[GGA-PBEsol] Ni3PtGeSi3 [Pm, #6]: lattice constant a = 5.232 Å, lattice constant b = 3.449 Å, lattice constant c = 5.737 Å, density = 8.470 g/cm³, mean distance to the nearest neighbour = 2.319 Å, β of the conventional cell = 90.17 °
[GGA-PBEsol] PdMoGe [P4/nmm, #129]: density of states within about 0.2 eV of the Fermi level = 0.606 states/eV per atom
[GGA-PBEsol] LuYLa2O6 [P3m1, #156]: static dielectric constant = 21.6
[TPSS] GaInN2 [R-3m] (remark: doubtful): hole mass (harmonic mean over directions) = 0.598 m_e
[GGA-PBE] ZnLiF3 [Pm-3m, #221]: formation energy = -2.03 eV per atom
[GGA-PBEsol] TaP [I4_1md, #109], -1.5% uniaxial strain parallel to [100] (remark: without LO-TO splitting): highest zone-center phonon frequency = 411 cm⁻¹ [measured: unstrained TaP (I41md): highest zone-centre phonon 411 cm⁻¹ (single crystal, Raman at room temperature)]
[LCBOP (force field)] diamond (C), under biaxial strain of +3.6% in the (001) plane: lowest optical phonon at the zone centre (negative if imaginary) = 717.0 cm⁻¹
[GGA-PBE] WC-type MoP: volume = 14.5 Å³ per atom [measured: volume 14.35 Å³/atom (diffraction)]
[GGA-PBE] Sc5Ga2N7 [R-3m]: formation energy = -1.34 eV per atom
[GGA-PBEsol] Sc4TiN4P [Cm], -1.5% biaxial strain in the (100) plane: density of states within about 0.2 eV of the Fermi level = 0.206 states/eV per atom, energy relative to the unstrained cell = 6.891 meV/atom, mean in-plane stress, positive in tension = -5.951 GPa
[GGA-PBE] AlW2N [P6_3/mmc, #194], under biaxial strain of -2% in the (11-20) plane: strain normal to the (11-20) plane = 2.362 %
[GGA-PBEsol] MoWO6 [Pmm2, #25], (010) biaxial strain, ε_∥ = +2%, ε_⊥ = 0: mean in-plane stress, positive in tension = 6.999 GPa
[revPBE] Cu [Fm-3m]: volume = 12.4 Å³ per atom [measured: volume 11.60 Å³/atom (diffraction)]
[GGA-PBE] AgSnCu2 [P-6m2, #187]: volume = 18.4 Å³ per atom
[HSE06@PBE] HfAl2SrO6 [P4/mmm, #123]: theoretical band gap = 3.96 eV
[MACE-MPA-0 (machine-learned potential)] TiHfO4 [Pc, #7], +2.4% uniaxial strain parallel to [010]: volume = 11.2 Å³ per atom
[LDA] LiInOTe [Pmm2], +0.8% biaxial strain in the (001) plane: volume = 20.0 Å³ per atom
[GGA-PBEsol] ScLuSi2O7 [C2, #5], 8 GPa: volume = 11.4 Å³ per atom
[PET-OMat-S (machine-learned potential)] In2B2SbP3 [Fmm2, #42]: lowest optical phonon at the zone centre (negative if imaginary) = 50.04 cm⁻¹
[PET-MAD-S 1.6 (machine-learned potential)] Ti3Zr4HfSi8 [Pm, #6], under biaxial strain of -1.5% in the (001) plane: energy relative to the unstrained cell = 7.103 meV/atom, mean in-plane stress, positive in tension = -4.713 GPa
[GGA-PBE] Co2IrSi6 [P-3m1, #164], 5 GPa: theoretical band gap = 0.00 eV
[r²SCAN] TiZr3Si4 [Pm, #6]: formation energy = -0.91 eV per atom
[GGA-PBEsol] WMo3N2 [Imm2], -1.5% biaxial strain in the (001) plane: volume = 11.8 Å³ per atom
[GW (G0W0@PBE)] h-BN [P6_3/mmc, #194], +1% uniaxial strain parallel to [0001]: theoretical band gap = 5.17 eV [measured: unstrained BN (hexagonal, P63/mmc): band gap 6.0 eV]
[PET-OMat-S (machine-learned potential)] body-centered cubic W: shear modulus (Hill average) = 141.8 GPa, Young's modulus (Hill average) = 366.2 GPa, elastic constant C11 = 490.4 GPa, elastic constant C12 = 194.3 GPa, elastic constant C44 = 137.7 GPa, Poisson's ratio (Hill average) = 0.292 [measured: shear modulus 150 GPa, Young's modulus 400 GPa (wire), C11 517 GPa (bcc, single crystal), C12 205.8 GPa (single crystal, 293 K, ultrasonic), C44 151 GPa (bcc, single crystal, 298 K), Poisson's ratio 0.28 (bcc)]
[r²SCAN+D4] GaInSSe [P-6m2, #187], under biaxial strain of +0.75% in the (0001) plane: volume = 25.8 Å³ per atom
[GFN1-xTB (tight binding)] WMoSSe3 [Cm], -0.8% biaxial strain in the (100) plane: hole mass (harmonic mean over directions) = 1.433 m_e
[SevenNet-l3i5 (machine-learned potential)] Ga5CoLu [P4/mmm, #123], -1% uniaxial strain parallel to [001]: energy relative to the unstrained cell = 0.488 meV/atom, uniaxial stress, positive in tension = -0.911 GPa
[SevenNet-0 (machine-learned potential)] NbHf2TiO8 [Pmmm, #47]: formation energy = -3.13 eV per atom
[vdW-DF-cx] RbCuMnS2 [I-4m2]: net magnetic moment = 0.00 μB per atom
[r²SCAN] Ti2ZrHfO8 [P2, #3], +1.5% axial strain along [010] at fixed cross-section: mean distance to the nearest neighbour = 1.920 Å, shortest distance from Zr to its first shell of neighbours = 2.051 Å, longest distance from Zr to its first shell of neighbours = 2.173 Å
[PBE+D3(BJ)] ZnSnO2 [P4mm] (remark: without LO-TO splitting): highest zone-center phonon frequency = 518 cm⁻¹